Computed values

crystal, method, lattice parameter a [Å], lattice parameter b [Å], c-axis length [Å], lab value
bismuthinite (Bi2S3), rVV10, 11.423, 4.060, 11.224, "a = 11.345, b = 3.994, c = 11.193 Å (diffraction, on the paper's own axes)"